Simulation summary

| Compound | Space group | Case | experimental value | Theory | Result |
|---|---|---|---|---|---|
| CrTi2N3 | P-3m1, No. 164 | - | - | GGA-PBE | lattice parameter along the a axis 2.999 angstrom; c 7.181 angstrom; theoretical density 5.633 g/cc; avg. NN distance rNN 2.097 angstrom; shortest Ti nearest-neighbour distance 2.119 angstrom; longest Ti bond length in the first coordination shell 2.122 angstrom |
| bismuth niobate | I-4m2, No. 119 | pressure: 5 GPa | BiNbO4 (phase not stated) at ambient pressure: density 7.297 g/cm³ (from XRD lattice parameters) | GGA-PBE | lattice parameter along the a axis 3.965 angstrom; c 11.88 angstrom; theoretical density 6.507 g/cc; avg. NN distance rNN 2.032 angstrom; shortest O nearest-neighbour distance 1.994 angstrom; longest O bond length in the first coordination shell 2.210 angstrom |
| Sn2VMoSe8 | P2/m, No. 10 | pressure: 6 GPa | - | rev-vdW-DF2 | lattice parameter along the a axis 6.712 angstrom; b-axis length 3.463 angstrom; c 10.83 angstrom; theoretical density 6.718 g/cc; avg. NN distance rNN 2.526 angstrom; shortest V nearest-neighbour distance 2.447 angstrom |
| Bi3SbTe6 | Cm, No. 8 | - | - | PBE+D3(BJ) | lattice parameter along the a axis 20.28 angstrom; b-axis length 4.356 angstrom; c 7.553 angstrom; theoretical density 7.596 g/cc; avg. NN distance rNN 3.069 angstrom; β angle of the conventional unit cell 97.10 deg |
| Ti2CaPbO6 | P4/mmm, No. 123 | pressure: 3 GPa | - | GGA-PBE | lattice parameter along the a axis 3.902 angstrom; c 7.815 angstrom; theoretical density 6.127 g/cc; avg. NN distance rNN 2.100 angstrom; shortest O nearest-neighbour distance 1.912 angstrom; longest O bond length in the first coordination shell 1.995 angstrom |
| Ga5AlN6 | P31m | +2% uniaxial strain along [11-20] | - | GGA-PBE | lattice parameter along the a axis 5.551 angstrom; c 5.194 angstrom; theoretical density 5.438 g/cc; avg. NN distance rNN 1.946 angstrom; shortest Al nearest-neighbour distance 1.910 angstrom; longest Al bond length in the first coordination shell 1.921 angstrom |
| lithium tantalate | Pnma, No. 62 | - | LiTaO3 (trigonal, R3c): density 7.45 g/cm³ (single crystal, 298 K) | r²SCAN | lattice parameter along the a axis 5.084 angstrom; b-axis length 8.464 angstrom; c 4.710 angstrom; theoretical density 7.730 g/cc; avg. NN distance rNN 1.921 angstrom |
| Na2LiF3 | P-3m1 | -1% biaxial strain in the (0001) plane | - | GGA-PBE | lattice parameter along the a axis 3.139 angstrom; c 7.892 angstrom; theoretical density 2.710 g/cc; avg. NN distance rNN 2.216 angstrom; shortest F nearest-neighbour distance 2.138 angstrom; longest F bond length in the first coordination shell 2.295 angstrom |
| InCu4CoNd | Pnma, No. 62 | - | - | GGA-PBE | lattice parameter along the a axis 8.407 angstrom; b-axis length 4.997 angstrom; c 10.62 angstrom |
| YbNaSe2 | R-3m, No. 166 | uniaxial strain ε = -2% along [1-100] | unstrained YbNaSe2 (R-3m): a = 4.057, c = 20.772 Å (298 K, diffraction) | GGA-PBE | lattice parameter along the a axis 4.022 angstrom; c 21.10 angstrom; theoretical density 5.893 g/cc; avg. NN distance rNN 2.864 angstrom; shortest Yb nearest-neighbour distance 2.815 angstrom; longest Yb bond length in the first coordination shell 2.835 angstrom |
| NbTiO4 | Pmn21 | - | - | r²SCAN | lattice parameter along the a axis 2.970 angstrom; b-axis length 9.487 angstrom; c 4.744 angstrom; theoretical density 5.088 g/cc; avg. NN distance rNN 1.975 angstrom |
| Ga4P2AsSb | Cm, No. 8 | - | - | GGA-PBE | lattice parameter along the a axis 13.49 angstrom; b-axis length 4.062 angstrom; c 7.041 angstrom; theoretical density 4.699 g/cc; avg. NN distance rNN 2.436 angstrom; β angle of the conventional unit cell 100.0 deg |
| V3RbP5O19 | P1, No. 1 | - | - | PBE+U | lattice parameter along the a axis 6.364 angstrom; b-axis length 8.496 angstrom; c 8.508 angstrom |
| NbTaLi2O6 | R-3, No. 148 | - | - | GGA-PBEsol | lattice parameter along the a axis 5.166 angstrom; c 13.73 angstrom; theoretical density 6.025 g/cc; avg. NN distance rNN 1.982 angstrom; shortest Li nearest-neighbour distance 1.992 angstrom; longest Li bond length in the first coordination shell 1.992 angstrom |
| Fe12GdB6 | R-3m, No. 166 | - | - | PBE+U | lattice parameter along the a axis 9.561 angstrom; c 7.429 angstrom |
| Ti2WNbO8 | Pm, No. 6 | biaxial ε∥ = -1%, (001) plane | - | r²SCAN | lattice parameter along the a axis 4.716 angstrom; b-axis length 2.870 angstrom; c 9.637 angstrom; theoretical density 6.371 g/cc; avg. NN distance rNN 1.946 angstrom; shortest W nearest-neighbour distance 1.927 angstrom |
| MgHgSe2 | P3m1 | - | - | GGA-PBEsol | lattice parameter along the a axis 4.291 angstrom; c 6.918 angstrom; theoretical density 5.762 g/cc; avg. NN distance rNN 2.601 angstrom; shortest Se nearest-neighbour distance 2.583 angstrom; longest Se bond length in the first coordination shell 2.659 angstrom |
| SnTiS4 | Imma, No. 74 | biaxial ε∥ = -4.5%, (001) plane | - | GGA-PBE | lattice parameter along the a axis 6.666 angstrom; b-axis length 7.101 angstrom; c 10.79 angstrom; theoretical density 3.834 g/cc; avg. NN distance rNN 2.465 angstrom; shortest Sn nearest-neighbour distance 2.527 angstrom |
| Fe2CaGe2O8 | P-3, No. 147 | - | - | PBE+U | lattice parameter along the a axis 5.424 angstrom; c 7.703 angstrom |
| In2AsSb | P4/mmm | - | - | GGA-PBEsol | lattice parameter along the a axis 4.152 angstrom; c 5.843 angstrom; theoretical density 7.029 g/cc; avg. NN distance rNN 2.921 angstrom |
| alpha-quartz silica | P3_221, No. 154 | - | a = 4.913, c = 5.405 Å (low quartz (α quartz)), density 2.65 g/cm³ (β-quartz (low-temperature form, trigonal), 293 K) | GGA-PBEsol | lattice parameter along the a axis 4.948 angstrom; c 5.441 angstrom; theoretical density 2.594 g/cc; avg. NN distance rNN 1.621 angstrom; shortest Si nearest-neighbour distance 1.621 angstrom; longest Si bond length in the first coordination shell 1.624 angstrom |
| AlInN2 | P3m1, No. 156 | - | - | GGA-PBE | lattice parameter along the a axis 3.345 angstrom; c 16.40 angstrom; theoretical density 5.324 g/cc; avg. NN distance rNN 1.992 angstrom |
| ReTiSe4 | P-6m2, No. 187 | pressure: 2 GPa | - | PBE+D3(BJ) | lattice parameter along the a axis 3.363 angstrom; c 11.95 angstrom; theoretical density 7.803 g/cc; avg. NN distance rNN 2.524 angstrom; shortest Re nearest-neighbour distance 2.516 angstrom; longest Re bond length in the first coordination shell 2.516 angstrom |
| InPtCe | P-62m, No. 189 | - | a = 7.653, c = 4.068 Å | DFT-LDA | lattice parameter along the a axis 7.409 angstrom; c 4.035 angstrom; theoretical density 11.69 g/cc; avg. NN distance rNN 2.851 angstrom; shortest Pt nearest-neighbour distance 2.745 angstrom; longest Pt bond length in the first coordination shell 3.060 angstrom |